Simulation summary

compound & space group & case & functional & remark & K$_0$ [GPa] & observed \\
\hline
barium indium tantalate & P4/mmm, #123 & - & MACE-MPA-0 (machine-learned potential) & - & 136 & - \\
beta-brass (ZnCu) & Pm-3m & - & PET-OMat-S (machine-learned potential) & - & 115 & bulk modulus 116.2 GPa (from measured elastic constants) \\
PtNiFe$_2$B$_4$ & Pm, #6 & - & MACE-MPA-0 (machine-learned potential) & - & 256 & - \\
VTiO$_4$ & I$\bar{4}$m2, #119 & initial space group: Pmn21 & DFT (PBEsol) & - & 182 & - \\
erbium dialuminide & Fd$\bar{3}$m, #227 & - & MACE-MPA-0 (machine-learned potential) & - & 78 & - \\
magnesium phosphide & P$\bar{3}$m1, #164 & - & r2SCAN+D3(BJ) & - & 69 & - \\
In$_4$SbAs$_3$ & P$\bar{4}$3m, #215 & - & PET-MAD-S 1.6 (machine-learned potential) & - & 52 & - \\
AsSbSeTe$_2$ & Cm, #8 & - & PET-OMat-S (machine-learned potential) & doubtful: it relaxed to a cell whose proportions differ from the given one's by over 8% & 22 & - \\
TlKI$_2$ & P$\bar{3}$m1, #164 & - & RPBE & - & 11 & - \\
titanium ditelluride & P6$_3$/mmc, #194 & - & rev-vdW-DF2 & - & 33 & TiTe2 (1T, CdI2-type trigonal, P-3m1): bulk modulus 28.6 GPa (powder, high-pressure synchrotron XRD) \\
Ni2CuSb & Fm-3m & - & DFT (PBE) & - & 149 & - \\
rubidium trifluoromethoxide & P2$_1$/c, #14 & - & DFT (PBEsol) & - & 15 & - \\
Hg$_2$SSe & P3m1, #156 & - & PET-OMat-S+D3(BJ) (machine-learned potential) & - & 51 & - \\
In$_2$SeS & R3m, #160 & - & PET-OMat-S+D3(BJ) (machine-learned potential) & - & 29 & - \\
titanium nitride & - & in the unit cell of HfN & DFT (PBEsol) & - & 108 & unstrained TiN (cubic, Fm-3m): bulk modulus 325 GPa \\
CoRhFe$_2$ & Cmmm, #65 & - & MACE-MPA-0 (machine-learned potential) & - & 204 & - \\
Co$_4$YBa$_2$O$_8$ & Cmmm, #65 & - & MACE-MPA-0 (machine-learned potential) & - & 93 & - \\
Ga$_2$AsSb & P$\bar{4}$m2, #115 & in the unit cell of In$_2$AsSb & PET-OMAD-S+D3(BJ) (machine-learned potential) & - & 20 & - \\
ScSe & Fm-3m & on the lattice of ScS & DFT-LDA & - & 174 & - \\
Ti$_2$PdRuGe$_4$ & Pm, #6 & - & SevenNet-0 (machine-learned potential) & - & 137 & - \\
Sc2AlN3 & I4/mmm & - & SevenNet-l3i5 (machine-learned potential) & - & 215 & - \\
Ga$_4$N$_3$P & P$\bar{4}$3m, #215 & in the unit cell of Al$_4$N$_3$P & DFT (PBEsol) & - & 186 & - \\
MoWS$_2$Te$_2$ & P$\bar{6}$m2, #187 & - & PBE+D3(BJ) & - & 58 & - \\
AlAgCo$_2$ & Fm$\bar{3}$m, #225 & - & PET-OMat-S (machine-learned potential) & - & 150 & - \\
SnTiSr$_2$O$_6$ & P4/mmm, #123 & - & MACE-MPA-0 (machine-learned potential) & - & 155 & - \\
chalcopyrite MgSiAs2 & I-42d & - & PET-OMAD-S (machine-learned potential) & - & 60 & - \\
CsLiBi2O6 & R3 & - & MACE-MPA-0 (machine-learned potential) & - & 44 & - \\
FeB-type titanium monosilicide & - & - & PET-MAD-S 1.6 (machine-learned potential) & - & 137 & - \\
indium nitride & - & - & rev-vdW-DF2 & - & 123 & bulk modulus 125.5 GPa (wurtzite, fitted with unusually high pressure derivative 12.7, angle-dispersive X-ray diffraction) \\
AlInSb$_2$ & P$\bar{4}$m2, #115 & - & MACE-MPA-0+D3(BJ) (machine-learned potential) & - & 52 & - \\
Ga$_4$TiBa & P6/mmm, #191 & - & PET-OMat-S (machine-learned potential) & - & 53 & - \\
rhodium metal & - & - & SevenNet-0 (machine-learned potential) & - & 253 & bulk modulus 271 GPa (fcc) \\